Calculated properties

Compound, Space group, System, Theory, Result, experiment
Sr₂B₂O₅, Immm, -, MACE-MPA-0 (machine-learned potential), atomic volume 16.1 Å³ per atom, Sr2B2O5 (P21/c): volume = 13.56 Å³/atom (diffraction)
Pt₄Au₃Sn, I4/mmm, -, HSE, atomic volume 16.6 Å³ per atom, -
PbCdSn₂Se₄, I4/mmm, -, GGA-PBEsol, atomic volume 25.9 Å³ per atom, -
PdPtNiGa, P4/nmm, -, HSE, theoretical E_gap 0.00 eV, -
Sr₂Al₃GaSe₈, Pm, at the lattice parameters of Ba₂Al₃GaSe₈, GGA-PBEsol, reciprocal of the direction-averaged inverse hole effective mass 0.700 m₀, -
B₈P₆SbAs, Amm2, -, HSE, maximum first-shell Sb–neighbour separation r_max 2.182 Å, -
beta-O, R-3m, -2% biaxial strain in the (0001) plane, LDA, magnetic moment 1.00 Bohr magnetons per atom, -
Pd₆Ni₂AgSn₃, C2/m, -, GGA-PBEsol, ΔHf -0.39 eV atom⁻¹, -
HfRhIn5, P4/mmm, -, WC, reflectance R at λ = 589 nm 54.55 %; n at 589 nm 3.221; imaginary part of the refractive index at 589 nm 3.245; n at 193 nm 0.824; imaginary part of the refractive index at 193 nm 2.410, -
C₄H₁₁NO₂S, Pmn2₁, sheared by +1.12% between the [100] and [001] axes, r²SCAN+D3(BJ)-ATM, reciprocal of the direction-averaged inverse hole effective mass 1.508 m₀; E_strain 0.046 meV atom⁻¹; shearing stress 0.160 GPa, -
CaCu₂Sn₂, Cmcm, -, GGA-PBEsol, ΔHf -0.31 eV atom⁻¹, -
Ba₃Be₃As₂PH₃, R3, under biaxial strain of +2.4% in the (101̄0) plane, HSE, theoretical E_gap 2.09 eV, -